With PET-MAD-S 1.6+D3(BJ) (machine-learned potential), we obtain for MgZn₃SeTe₃ [R3m, rhombohedral] a mean atomic volume of 28 Å3/atom.

Calculations on KU₂Te₆ [Immm, orthorhombic] (+0.75% uniaxial strain along [001]) with GGA-PBEsol yield a lattice parameter along the a axis of 4.146 Å, a cell length b of 6.044 Å, a cell length c of 23.34 Å, a density of 7.273 g/cm³, an average nearest-neighbor distance ⟨dNN⟩ of 3.097 Å and a shortest K nearest-neighbour distance of 3.584 Å.

With r²SCAN, we obtain for BaCu₂O₂ [I4₁/amd, tetragonal] (+3% uniaxial strain along [001]) a mean atomic volume of 17 Å3/atom. In experiments on unstrained BaCu2O2 (I41/amd), the volume is 16.48 Å³/atom (diffraction).

With SevenNet-0 (machine-learned potential), we obtain for ZrTeF₂ [Pmmn, orthorhombic] a lowest q = 0 optical phonon frequency ν_opt (minus sign if imaginary) of -52.57 cm⁻¹.

Calculations on KRbU₂O₆ [Fm3̄m, cubic] (+3% uniaxial strain along [111]) with HSE yield a calculated band gap Eg of 3.4 eV.

Calculations on Pb₃In₂O₅Se [P4/mmm, tetragonal] with EV93 yield a directionally averaged hole effective mass (harmonic mean) of 0.482 m0.

With PBEsol+D3(BJ), we obtain for Ca₆In₂O [Fm3̄m, cubic] (+2% biaxial strain in the (110) plane) a N(E) within ~0.2 eV of EF of 1.051 states/eV per atom.

Calculations on MnP-type WP [Pnma] with MS1 yield a N(E) within ~0.2 eV of EF of 0.366 states/eV per atom.

With MACE-MPA-0 (machine-learned potential), we obtain for Pd₇AgCuSn₃ [Imm2, orthorhombic] an isotropic shear modulus μ (Hill approximation) of 35.12 GPa, a Hill-averaged Young's modulus of 96.30 GPa, a Poisson's ratio (Voigt–Reuss–Hill average) of 0.371, an isotropic aggregate VP of 4.009 km s⁻¹, a polycrystalline shear wave velocity of 1.815 km s⁻¹ and a θD from the mean sound velocity of 239.2 K.

Calculations on Ta₃B₄ [Immm, orthorhombic] (-1.5% uniaxial strain along [001]) with GGA-PBEsol yield a N(E) within ~0.2 eV of EF of 0.264 states/eV per atom, a ΔE vs. the undeformed cell of 3.982 meV atom⁻¹ and a uniaxial stress (+ tensile, − compressive) of -8.284 GPa.

Calculations on Pd₉NiAg₂ [P4/mmm, tetragonal] (-1% biaxial strain in the (001) plane) with r²SCAN (remark: doubtful: the k-mesh, or the interpolation on it, may be too coarse) yield a magnetization M of 0.2 Bohr magnetons per atom.

With HSE, we obtain for Zr₃GeO₈ [I4̄2m, tetragonal] (+2.4% shear strain between [001] and [110]) a calculated band gap Eg of 5.8 eV.

With r²SCAN, we obtain for Mg2PN3 [Cmc21] a formation energy per atom of -1.2 eV/atom.

With rev-vdW-DF2, we obtain for Al3Se4 [R-3m] a formation energy per atom of -0.8 eV/atom.

With GGA-PBEsol, we obtain for BaCa3Mg4Sb4H4 [I4mm] an isotropic shear modulus μ (Hill approximation) of 26.67 GPa, a Hill-averaged Young's modulus of 65.50 GPa, a C11 of 76.18 GPa, a C12 of 28.89 GPa, a C13 of 25.32 GPa and a C33 of 55.13 GPa.

Calculations on TiBiO3 [Pm-3m] with DFT-LDA (remark: doubtful: it includes the strain energy of another functional's geometry) yield a formation energy per atom of -2.5 eV/atom.